Sn3S4 (tin sulfide) [#12] by HSE06+D3 → calculated smallest valence-to-conduction band separation at the same k-point 0.65 eV, mass per unit volume 4.98 g/cm^3, energy above the lowest-energy combination of other phases 93 meV atom⁻¹
CaNb2O6 (calcium niobium oxide) [#60] by HSE06 → calculated smallest valence-to-conduction band separation at the same k-point 5.54 eV, mass per unit volume 4.71 g/cm^3, energy above the lowest-energy combination of other phases -34 meV atom⁻¹; vs observed: density 4.76 g/cm³ (from XRD lattice parameters)
ZrSiO4 [I41/amd] by r2SCAN → calculated smallest valence-to-conduction band separation at the same k-point 5.46 eV
double perovskite Ba2CaWO6 [#225] by PBE0 → calculated smallest valence-to-conduction band separation at the same k-point 5.12 eV, mass per unit volume 6.67 g/cm^3, energy above the lowest-energy combination of other phases -63 meV atom⁻¹; vs observed: Ba2CaWO6 (I4/m): band gap 3.6 eV (powder, diffuse reflectance)
Sc6TeO12 [#148] by HSE06 → calculated smallest valence-to-conduction band separation at the same k-point 5.41 eV
RbTmW2O8 (rubidium thulium tungsten oxide) [#15] by HSE06 (remark: 4f levels left out) → calculated smallest valence-to-conduction band separation at the same k-point 5.16 eV
MgInAlO4 [Cmcm] by HSE06 → calculated smallest valence-to-conduction band separation at the same k-point 3.92 eV, calculated band gap with SOC 3.76 eV
In2Ga3As3S3 [#25] by HSE06 → calculated smallest valence-to-conduction band separation at the same k-point 1.72 eV
AgPN2 [I-42d] by HSE06 → calculated smallest valence-to-conduction band separation at the same k-point 4.20 eV
weberite-type La3TaO7 [Cmcm] by HSE06 → calculated smallest valence-to-conduction band separation at the same k-point 5.08 eV, calculated band gap with SOC 4.97 eV; vs observed: band gap 4.6 eV (orthorhombic weberite)
K2NiF4-type Ba2SnO4 by HSE06 → calculated smallest valence-to-conduction band separation at the same k-point 4.81 eV, mass per unit volume 6.64 g/cm^3, energy above the lowest-energy combination of other phases -31 meV atom⁻¹; vs observed: Ba2SnO4 (I4/mmm): density 6.4 g/cm³ (nanostructure, experimental, nanocrystalline powder, hydrostatic in toluene)
YNbN2 (yttrium niobium nitride) [#194] by HSE06 → calculated smallest valence-to-conduction band separation at the same k-point 0.76 eV, calculated band gap with SOC 0.35 eV